[r2SCAN] Zn4In2O7 (P63/mmc, no. 194) (remark: without LO-TO splitting): highest zone-center phonon frequency = 736 cm⁻¹
[r2SCAN] Tm(SO4)(OH) (P21/c, no. 14) (remark: without LO-TO splitting): highest zone-center phonon frequency = 3754 cm⁻¹
[r2SCAN] LiCu(SO4)F (C2/c) (remark: without LO-TO splitting): highest zone-center phonon frequency = 1259 cm⁻¹
[r2SCAN] LiTmSiO4 (Pnma, no. 62) (remark: without LO-TO splitting): highest zone-center phonon frequency = 1050 cm⁻¹
[r2SCAN] 3R beta-CuSCN (R3m, no. 160) (remark: without LO-TO splitting): highest zone-center phonon frequency = 2198 cm⁻¹ [expt.: highest zone-centre phonon = 2173 cm⁻¹ (3-layer polytype, powder, Raman)]
[r2SCAN] Cs3HSe2O8 phase III (remark: has imaginary modes; without LO-TO splitting): highest zone-center phonon frequency = 1554 cm⁻¹
[r2SCAN+rVV10] Ni(C2H8N2)(C2O4) (C2/m, no. 12) (remark: without LO-TO splitting): highest zone-center phonon frequency = 3474 cm⁻¹
[r2SCAN+rVV10] TbZrSb (I4/mmm, no. 139) (remark: has imaginary modes; without LO-TO splitting): highest zone-center phonon frequency = 218 cm⁻¹